Task: estimate the PBE result for ordered Rb0.5Na0.5FeO2 in C222_1.
Answer: maximum local magnetic moment 3.19 μ_B, Js 0.00 T and energy of the lowest non-ferromagnetic order relative to the ferromagnetic state -650 meV per magnetic atom

Q: What does r2SCAN+U give for Cu2V2O7 in Fdd2?
A: The maximum local magnetic moment is 0.65 μ_B, the Js is 0.00 T and the energy of the lowest non-ferromagnetic order relative to the ferromagnetic state is -9 meV per magnetic atom.
Experiment gives it an ordered moment of 0.84 μB (for Cu, 5 K, neutron powder diffraction).

Q: What does r2SCAN give for Mn7O8(AsO4) in F-43m?
A: The maximum local magnetic moment is 4.27 μ_B, the Js is 1.61 T, the magnitude of the spin polarisation P at the Fermi energy is 100 % and the energy of the lowest non-ferromagnetic order relative to the ferromagnetic state is 12 meV per magnetic atom.

Q: What does HSE06 give for manganese(III) fluoride (MnF3) in C2/m?
A: The maximum local magnetic moment is 3.26 μ_B, the Js is 0.00 T and the energy of the lowest non-ferromagnetic order relative to the ferromagnetic state is -4 meV per magnetic atom.
Experimentally, MnF3 (monoclinic, C2/c) has an ordered moment of 4 μB (for Mn, 4.2 K).

Task: estimate the r2SCAN result for La2AlMoO6 in P2_1/c.
Answer: maximum local magnetic moment 1.38 μ_B and Js 0.00 T

Task: estimate the r2SCAN result for BaGdAu2Ge2 in P-3m1.
Answer: maximum local magnetic moment 7.04 μ_B, Js 0.00 T, magnitude of the spin polarisation P at the Fermi energy 0.0 % and energy of the lowest non-ferromagnetic order relative to the ferromagnetic state -6 meV per magnetic atom

Q: What does r2SCAN give for URuB4 in Pbam (remark: the magnetic order is undecided)?
A: The maximum local magnetic moment is 1.53 μ_B, the Js is 0.00 T, the magnitude of the spin polarisation P at the Fermi energy is 0.0 % and the energy of the lowest non-ferromagnetic order relative to the ferromagnetic state is -4 meV per magnetic atom.

Q: What does r2SCAN give for Ti2AuH2 in I4/mmm?
A: The maximum local magnetic moment is 0.39 μ_B, the Js is 0.30 T, the magnitude of the spin polarisation P at the Fermi energy is 18 % and the energy of the lowest non-ferromagnetic order relative to the ferromagnetic state is 7 meV per magnetic atom.